Calculated properties

Task: estimate the HSE06@PBE result for a sheet of MoSSe (Cm) (2 layers).
Answer: ionization energy 5.44 eV

Q: What does revPBE+D3(BJ) give for As_{C} in a sheet of C (carbon) (1 in 32) (remark: doubtful)?
A: The electron affinity is 4.12 eV.

Q: What does AM05 give for Rb2N2O3S3 (Pm, No. 6) (remark: doubtful)?
A: The hole mass (harmonic mean over directions) is 5.657 m_e.

Task: estimate the SCAN result for Se_{P} in ordered AlP0.25As0.75 (R3m, No. 160) (1 in 4) (remark: doubtful).
Answer: net spin moment of the cell 0.335 μB and largest spin moment on one atom 0.013 μB

Q: What does DFT-LDA give for a 2D form of GeSe (germanium monoselenide)?
A: The ionization energy is 4.56 eV.

Q: What does HSE06@PBE give for the orthorhombic zinc dichloride(1 0 0) surface (9.6 Å film)?
A: The calculated smallest direct gap is 4.764 eV.

Q: What does GGA-PBEsol give for ordered BaSi1.5Ge0.5 (Imm2, No. 44)?
A: The volume is 25.4 Å³/atom.

Q: What does rSCAN give for the (110) surface of Si (Ia-3) (7.0 Å film, hydrogen-capped)?
A: The electron affinity is 3.55 eV.

Task: estimate the DFT-LDA result for the zinc-blende gallium(III) arsenide(1 1 0) surface (F-43m, No. 216) (16.3 Å film).
Answer: ionization energy 5.09 eV
Measurements on it find an ionisation energy of 5.48 eV (single crystal, (110) face, 1x1 surface).

Q: What does PET-OMat-S (machine-learned potential) give for Ge5C3 (P-43m, No. 215)?
A: The shear modulus (Hill average) is 89.00 GPa, the Young's modulus (Hill average) is 215.8 GPa, the elastic constant C11 is 215.0 GPa, the elastic constant C12 is 80.24 GPa, the elastic constant C44 is 107.2 GPa and the highest zone-centre vibration of the computed cell is 596.1 cm⁻¹.

Q: What does GGA-PBEsol give for the Fe3NiB2(1 1 0) surface (Fmm2, No. 42) (7.2 Å film)?
A: The surface energy is 2.88 J/m2.

Task: estimate the PET-OMat-S (machine-learned potential) result for Y3ScPt4Bi4 (P-43m, No. 215).
Answer: volume 25.0 Å³/atom

Task: estimate the revPBE result for the ordered W0.5Mo0.5(0 1 0) surface (Cmmm, No. 65) (8.9 Å film).
Answer: density of states within about 0.2 eV of the Fermi level 0.784 states/eV per atom

Task: estimate the PBE0@PBE result for the ferroelectric LN(11-20) surface (7.7 Å film).
Answer: calculated band gap 5.46 eV
When bulk LiNbO3 (R3c) is measured, the optical gap is 3.85 eV (optical absorption).

Task: estimate the r2SCAN+D3(BJ) result for BiSbTe3 (C2/m).
Answer: hole mass (harmonic mean over directions) 0.122 m_e
In experiments on BiSbTe3 (R-3m), the hole mass is 0.14 m_e (single crystal, cyclotron mass, field normal to sample surface, p-type metallic sample, Shubnikov-de Haas oscillations).

Q: What does GGA-PBE give for Sr2HfZrO6 (I4/m, No. 87)?
A: The lattice constant a is 5.797 Å and the lattice constant c is 8.364 Å.

Task: estimate the PET-OMat-S (machine-learned potential) result for neutral Zr_{Hf} in HfZr2S6 (P-3m1, No. 164) (36-atom cell, from the pure elements).
Answer: defect formation energy -0.14 eV

Q: What does PBE+D3(BJ) give for a 2D form of Sn3GeSSe7 (Pm, No. 6) (2 layers)?
A: The mean distance to the nearest neighbour is 2.630 Å, the height between the outermost atoms is 9.356 Å and the mean spacing of the layers is 5.984 Å.

Task: estimate the PBEsol+U result for a (100)-oriented slab of VO2 (vanadium(IV) oxide) (about 9 Å thick).
Answer: work function 5.90 eV

Task: estimate the DFT-LDA result for Rb2N2O3SeS2 (Pm) (remark: doubtful: it includes the strain energy of another functional's geometry).
Answer: energy of mixing from Rb2N2O3S3 and Rb2N2O3Se3 in the Pm structure 15.55 meV/atom

Q: What does DFT-LDA give for the GaAlNAs(11-20) surface (P3m1, No. 156) (7.0 Å film)?
A: The electron affinity is 4.04 eV.

Task: estimate the PET-OMat-S (machine-learned potential) result for neutral Au_{Li} (next to 8 Li) in Li3Au (Fm-3m, No. 225) (32-atom cell, Au-rich).
Answer: defect formation energy -1.33 eV

Q: What does GGA-PBEsol give for PdCd2Al (Pm, No. 6)?
A: The density of states within about 0.4 eV of the Fermi level is 0.328 states/eV per atom.

Q: What does r²SCAN give for La substituting for Ba in BaH2 (Pnma) (1 in 8) (remark: doubtful)?
A: The net spin moment of the cell is 0.386 μB and the largest spin moment on one atom is 0.052 μB.

Task: estimate the r²SCAN result for the (110) surface of NbN (I41md) (6.1 Å film).
Answer: mean distance to the nearest neighbour 2.129 Å, distance between the film's outermost nuclei 4.997 Å and shortest distance between two atoms 2.110 Å

Task: estimate the DFT-LDA result for a 2D form of α-platinum(IV) oxide (P-3m1, No. 164) (4 layers).
Answer: mean electron mass 0.84 m_e

Q: What does r²SCAN give for the cubic Mn3Ga(1 1 0) surface (Fm-3m, No. 225) (4.0 Å film) (remark: not the ground state; doubtful)?
A: The calculated band gap is 0.00 eV.
In experiments on bulk Mn3Ga (tetragonal DO22, I4/mmm), the band gap is 0 eV (a metal, no gap).

Task: estimate the r²SCAN result for the CoNi2(0001) surface (P-3m1, No. 164) (12.0 Å film).
Answer: calculated band gap 0.00 eV

Task: estimate the r²SCAN result for B_{N} in Hf3CN2 (P-3m1, No. 164) (1 in 8).
Answer: density of states within about 0.4 eV of the Fermi level 0.214 states/eV per atom

Q: What does GGA-PBE give for the antifluorite lithium sulphide(1 1 1) surface (Fm-3m, No. 225) (6.6 Å film)?
A: The ionization energy is 4.72 eV.

Task: estimate the r²SCAN result for Ti3NbC4 (Pm-3m, No. 221).
Answer: calculated band gap 0.00 eV

Task: estimate the r2SCAN+rVV10 result for N_{O} (3-fold site) in MgPbSn2O6 (R3, No. 146) (1 in 18) (remark: doubtful: it includes the strain energy of another functional's geometry).
Answer: substitution energy 4.39 eV